CdSnSeO$_{6}$ (space group P312, #149) by HSE06 → formation energy -1.0 eV/atom
B3 ZnO, -2.4% uniaxial strain along [001] by PET-OMAD-S (machine-learned potential) → energy relative to the unstrained cell 1.157 meV/atom, uniaxial stress, positive in tension -1.239 GPa
rhombohedral ZnMn₂Y (space group R3m) by PET-OMat-S (machine-learned potential) → volume 19 Å³/atom
LaScO$_{3}$ (space group R-3, #148), on the lattice of LaLuO3 by HSE06 → calculated smallest direct gap 5.601 eV; vs measured: unstrained LaScO3 (Pnma): band gap 6.0 eV (onset of optical conductivity)